First-principles data

Al2 Cu4 Ni1 Ti1 [Pmmm, orthorhombic] was studied in EAM (force field) (remark: without LO-TO splitting), where its highest phonon wavenumber at q = 0 (without LO–TO splitting) equals 305 cm-1. Within PBEsol, Cs3TbF6 [Fm-3m] is found to have a unit-cell parameter a of 9.912 Å, a calculated density of 4.581 g/cm3 and a mean nearest-neighbor separation of 2.507 Å. In the lab, it shows a = 9.8 Å (diffraction). Nb1 Se6 W2 [Cm, monoclinic] was studied in r²SCAN+rVV10, where its unit-cell parameter a equals 13.01 Å, its length of lattice vector b equals 3.361 Å, its cell length c equals 10.10 Å, its calculated density equals 8.204 g/cm3, its mean nearest-neighbor separation equals 2.539 Å and its β angle of the conventional unit cell equals 121.1 degrees. Rb2GeBr4 [I4/mmm] (on the lattice of Cs2GeBr4) was studied in PBEsol, where its computed bandgap equals 1.13 eV. O4 Pb1 Si1 [F-43m, cubic] was studied in LDA, where its computed bandgap equals 1.20 eV. Ag2 Cd1 Ge1 S1 Te3 [P1, triclinic] (P1 chemical order, 50% hetero-pairs) was studied in PBEsol, where its mean atomic volume equals 28.7 Å³/atom. Al5 As4 Sb1 [I-4, tetragonal] was studied in r2SCAN, where its mean atomic volume equals 24.1 Å³/atom. P [R-3m, rhombohedral] (uniaxial [0001] strain of +1.2%) was studied in HSE06+D3, where its mean atomic volume equals 28.8 Å³/atom. In the lab, unstrained P (Cmce) shows a volume of 19.03 Å³/atom (293 K, diffraction). Within HISS, Cu2 Mg2 Sr1 [I4/mmm, tetragonal] is found to have an elastic tensor component C33 of 53.18 GPa, an elastic tensor component C44 of 19.87 GPa, a Poisson's ratio from the Hill-averaged bulk and shear moduli of 0.379, a polycrystalline longitudinal sound velocity of 3.777 km/s, a transverse elastic wave velocity in the polycrystal of 1.666 km/s and a Debye temperature from elastic constants of 196.9 K. Zr5Se6Te4 [P-3m1] (-0.5% biaxial strain in the (0001) plane) was studied in r²SCAN+rVV10, where its ε_⊥ (normal to the (0001) plane) equals 0.287 %. Within rev-vdW-DF2, S1 Se1 V1 [Cm, monoclinic] (opposite spins on successive (010) layers) is found to have a total magnetic moment per atom of 0.00 μ_B/atom. Within GFN1-xTB (tight binding), S2 Se2 Ti1 W1 [P-3m1, trigonal] (+1% equibiaxial strain in (0001), other strain components zero) (remark: doubtful: it relaxed to a cell whose proportions differ from the given one's by over 8%) is found to have a DOS within ~0.4 eV of E_F of 0.634 states/eV per atom, an E_strain of 2.080 meV per atom and an avg. in-plane stress (+ = tension) of 1.760 GPa. Au1 Zn5 [Amm2, orthorhombic] was studied in HSE06, where its computed bandgap equals 0.00 eV. Within LDA, Ag1 Cu2 In5 [Cm, monoclinic] ((001) biaxial strain, ε = -1.6%) (remark: doubtful: the k-mesh, or the interpolation on it, may be too coarse) is found to have a DOS within ~0.2 eV of E_F of 0.339 states/eV per atom. Within PBEsol, MgScAu4Zn2 [R3m] (R3m order with 75% unlike pairs) is found to have a DOS within ~0.4 eV of E_F of 0.361 states/eV per atom and an energy measured from that of the R-3m ordering with an unlike-pair fraction of 100% of 15.05 meV per atom. Bi1 S2 Tl1 [R3m, rhombohedral] was studied in PBEsol, where its formation enthalpy equals -0.41 eV atom⁻¹. As4 Ga4 In3 Sb3 [R3m, rhombohedral] (-3% equibiaxial strain in (10-10), other strain components zero) was studied in PET-MAD-S 1.6 (machine-learned potential), where its E_strain equals 21.86 meV per atom and its avg. in-plane stress (+ = tension) equals -4.446 GPa. WAs [I41md] was studied in WC, where its DOS within ~0.2 eV of E_F equals 0.647 states/eV per atom and its ⟨v_F⟩ equals 4.003 10⁵ m/s. Fe3As [P63/mmc] was studied in PBEsol+DMFT, where its largest long-lived d-shell local moment in the paramagnetic state equals 1.829 μB, its largest instantaneous d-shell magnetic moment equals 2.360 μB and its quasi-particle mass in units of the bare band mass equals 4.972. CsHS [P21/m] was studied in vdW-DF2 (remark: doubtful), where its hole effective mass (harmonic mean over directions) equals 1.212 m₀. Bi1 Cr1 S2 [C2/m, monoclinic] was studied in PBEsol (remark: doubtful: it relaxed to a cell whose proportions differ from the given one's by over 8%), where its DOS within ~0.4 eV of E_F equals 0.242 states/eV per atom, its maximum zone-centre vibrational frequency of the computational cell equals 337.6 cm-1 and its highest spin magnetic moment among all atomic sites equals 2.673 μB. Within HISS, ScPtCo2 [P4/mmm] (spins up-up-down-down) is found to have a total magnetic moment per atom of 0.00 μ_B/atom. Within r²SCANh, SrAgTeF [P4/nmm] is found to have a computed bandgap of 2.54 eV. Al3 B1 P3 Sb1 [Amm2, orthorhombic] was studied in LDA (remark: doubtful: it includes the strain energy of another functional's geometry), where its formation enthalpy equals -0.30 eV atom⁻¹. ScBN2 [P3m1] was studied in r²SCAN+rVV10, where its calculated density equals 3.607 g/cm3, its mean nearest-neighbor separation equals 1.838 Å, its unit-cell parameter a equals 2.900 Å, its cell length c equals 15.88 Å and its average nearest-neighbor distance at the 3-coordinate Sc site equals 1.935 Å. Bi1 Hf4 Ni4 Sb3 [P21/m, monoclinic] was studied in r²SCAN+D3(BJ), where its DOS within ~0.4 eV of E_F equals 0.555 states/eV per atom and its energy difference ΔE with respect to the Fmm2 ordered configuration equals -0.497 meV per atom. Within PET-OMat-S (machine-learned potential), CsKZn2Bi2 [P-3m1] is found to have a mean atomic volume of 38.3 Å³/atom. Within rVV10, F4 Ge1 [C2/c, monoclinic] (+3% equibiaxial strain in (010), other strain components zero) is found to have an E_strain of 2.172 meV per atom and an avg. in-plane stress (+ = tension) of 0.720 GPa. Within HSE06, zinc-blende SrO [F-43m] (remark: doubtful) is found to have a bulk modulus of 66 GPa. Experimentally, SrO (Fm-3m) has a bulk modulus of 91 GPa. Within HSE06, Ag1 Al6 Ba1 [P4/mmm, tetragonal] is found to have a computed bandgap of 0.00 eV. Ba1 Nb5 O8 [P4/m, tetragonal] (+1.5% equibiaxial strain in (001), other strain components zero) was studied in r2SCAN, where its mean nearest-neighbor separation equals 2.143 Å, its d_min(O–first shell) equals 2.062 Å and its maximum distance from O to its first-shell neighbors equals 2.201 Å. CsAgS3 [C2/c] (-1% biaxial strain in the (001) plane) was studied in r2SCAN, where its computed bandgap equals 1.53 eV.